Simulation summary

PBEsol run on AgSb (P2₁/m, no. 11) finished: average nearest-neighbor distance at the 13-coordinate Sb site = 3.284 angstrom
HSE06 run on BeZn₄S₄Te (R3m, no. 160), -1.2% [112̄0] uniaxial strain finished: lowest optical phonon frequency at Γ (imaginary shown as negative) = 38.12 cm-1
PBEsol run on FeNi3 (P4/mmm) (remark: not the ground state) finished: cell volume per atom = 10.6 Å3/atom; vs observed: FeNi3 (Pm-3m): volume 11.14 Å³/atom (diffraction)
r²SCAN run on ZrTi3C4 (Cmmm) finished: ρ_calc = 5.385 g/cm³, average nearest-neighbor distance = 2.192 angstrom, a-axis length = 6.270 angstrom, b-axis lattice constant = 8.862 angstrom, c lattice constant = 3.140 angstrom, average nearest-neighbor distance at the 6-coordinate Ti site = 2.202 angstrom
r2SCAN+D3(BJ) run on SrSb₃ (C2/m, no. 12) finished: mean density of states in a window of roughly ±0.4 eV centred on E_F = 0.152 states/eV per atom
HSE06 run on BaHgGa₂Al (I4̄m2, no. 119) finished: enthalpy of formation = -0.42 eV per atom
AM05 run on TiNbMoCu (F4̄3m, no. 216), biaxially strained by -1% in the (001) plane finished: mean density of states in a window of roughly ±0.2 eV centred on E_F = 0.989 states/eV per atom, average electron speed at the Fermi level = 3.380 10⁵ m/s, E(ε) − E(0) = 1.410 meV atom⁻¹, mean in-plane normal stress in the tension-positive convention = -1.438 GPa
HSE06 run on In2Al2NSb3 (P3m1) finished: enthalpy of formation = 0.07 eV per atom
rVV10 run on Mo₃S₂Se₂Te₂ (P3m1, no. 156) finished: enthalpy of formation = -0.36 eV per atom
PBEsol run on ZrPd₂O₆ (P3̄1m, no. 162), -0.5% [11̄00] uniaxial strain finished: lowest optical phonon frequency at Γ (imaginary shown as negative) = 194.7 cm-1
GLLB-SC run on BaSrHgP₂ (Cmc2₁, no. 36) finished: calculated VBM–CBM gap = 1.16 eV
PBEsol run on ordered ZrTa₀.₅Nb₀.₅O₄F (P2, no. 3), biaxially strained by +0.75% in the (001) plane (remark: without LO-TO splitting) finished: maximum zone-center phonon frequency (no LO-TO splitting) = 894 cm-1
r2SCAN+rVV10 run on VMoSe₄ (P6̄m2, no. 187) finished: largest atomic spin magnetic moment = 1.095 μ_B
PET-OMat-S+D3(BJ) (machine-learned potential) run on rock-salt CaO (Fm-3m), -2% biaxial strain in the (110) plane finished: lowest optical phonon frequency at Γ (imaginary shown as negative) = 274.7 cm-1
HSE06 run on Ag2InGaTe4 (I-4), at 2 GPa (remark: without LO-TO splitting) finished: maximum zone-center phonon frequency (no LO-TO splitting) = 210 cm-1
PET-OMat-S+D3(BJ) (machine-learned potential) run on Ca₃SSe₂ (P3̄m1, no. 164) finished: bulk modulus B_0 = 54 GPa
r²SCAN run on Na2AcLuTe4 (P2/m) (remark: doubtful) finished: electron band mass = 0.45 m0
r²SCAN run on Ca₂PtGaO₆ (R3̄, no. 148), under 16 GPa pressure finished: mean density of states in a window of roughly ±0.2 eV centred on E_F = 0.486 states/eV per atom
BEEF-vdW run on Nb₂PdPt₅ (C222, no. 21) finished: mean density of states in a window of roughly ±0.4 eV centred on E_F = 0.580 states/eV per atom, excess enthalpy over a mechanical mixture of I4/mmm NbPd₃ and I4/mmm NbPt₃ = -8.383 meV atom⁻¹
rVV10 run on Hg₃GeS₄ (P1, no. 1) finished: electron band mass = 0.41 m0
PBEsol run on Fr₂Ga₂Sb₂O (C2/m, no. 12) finished: cell volume per atom = 30.7 Å3/atom
SOGGA11 run on ordered In₀.₇₅Ga₀.₂₅As₀.₇₅Sb₀.₂₅ (Pm, no. 6), +0.75% [001] uniaxial strain (remark: without LO-TO splitting) finished: maximum zone-center phonon frequency (no LO-TO splitting) = 241 cm-1
r²SCAN run on trigonal AgC2N3 (P3121) (remark: doubtful: two programs disagree under PBEsol) finished: cell volume per atom = 14.3 Å3/atom; vs observed: AgC2N3 (Pnma): volume 14.53 Å³/atom (diffraction)
HSE06 run on HfRuVSi₂ (I4̄m2, no. 119) finished: calculated VBM–CBM gap = 0.00 eV
PET-OMAD-S (machine-learned potential) run on Na₂PtS₂ (Immm, no. 71) finished: bulk modulus B_0 = 41 GPa
PBEsol run on LaLuCu₂O₂S₂ (P4mm, no. 99) finished: enthalpy of formation = -2.07 eV per atom
PBEsol on HSE06 bands+SOC run on chalcopyrite ZnGeP2 (I-42d) finished: basal-plane hole mobility at 300 K = 417.0 cm² V⁻¹ s⁻¹, hole mobility along the c axis at 300 K = 514.0 cm² V⁻¹ s⁻¹, average hole drift mobility in the plane of strain at 300 K = 417.0 cm² V⁻¹ s⁻¹, hole mobility perpendicular to the strained plane at 300 K = 514.0 cm² V⁻¹ s⁻¹; vs observed: hole mobility 20 cm²/(V s) (1e+13 carriers per cm³, p-type), hole mobility 20 cm²/(V s) (chalcopyrite)
HSE06 run on Pd₂AuCu₃ (P4/mmm, no. 123) finished: cell volume per atom = 13.9 Å3/atom
PBEsol on HSE06 bands+SOC run on CdGeN₂ (I4̄2d, no. 122), biaxially strained by -0.8% in the (001) plane finished: directionally averaged electron mobility at 300 K = 866.4 cm² V⁻¹ s⁻¹, electron mobility (strain-plane average, 300 K) = 888.3 cm² V⁻¹ s⁻¹, cross-plane electron mobility (normal to the strained plane, 300 K) = 822.5 cm² V⁻¹ s⁻¹, direction-averaged hole drift mobility at 300 K = 22.20 cm² V⁻¹ s⁻¹, average hole drift mobility in the plane of strain at 300 K = 22.55 cm² V⁻¹ s⁻¹, hole mobility perpendicular to the strained plane at 300 K = 21.49 cm² V⁻¹ s⁻¹
MACE-MPA-0+D3(BJ) (machine-learned potential) run on Hf₂TiS₆ (P3̄m1, no. 164), +2% (0001) biaxial strain, out-of-plane dimension fixed finished: lowest optical phonon frequency at Γ (imaginary shown as negative) = -78.01 cm-1
r2SCAN+rVV10 run on NiGa₂S₄ (I4̄, no. 82) finished: largest atomic spin magnetic moment = 1.329 μ_B
HISS run on Au₃Cu (Pm3̄m, no. 221), biaxially strained by +2% in the (110) plane finished: E(ε) − E(0) = 6.200 meV atom⁻¹, mean in-plane normal stress in the tension-positive convention = 3.613 GPa